Simulation summary

formula; symmetry; functional; result; lab value
rhombohedral Ag-Sn compound Ag4Sn; R-3m; r2SCAN+rVV10; "theoretical density 9.78 g/cm3; energy relative to the most stable decomposition products 102 meV/atom; cohesive energy E_c 3.13 eV atom⁻¹; DOS at the Fermi level 0.28 per eV per atom"; Ag4Sn (Mg type (hP2), P63/mmc): density = 10 g/cm³
rhombohedral Sc3GaO6 (scandium gallium oxide); R-3; r²SCAN; compression modulus 190 GPa; -
cubic Cu2O (red copper oxide); Fd-3m; r2SCAN+U; volume 24.9 Å³/atom; Cu2O (Pn-3m): volume = 12.96 Å³/atom (diffraction)
CoAl2; Fm-3m; GGA-PBEsol; magnetic moment per atom 0.00 μB/atom; -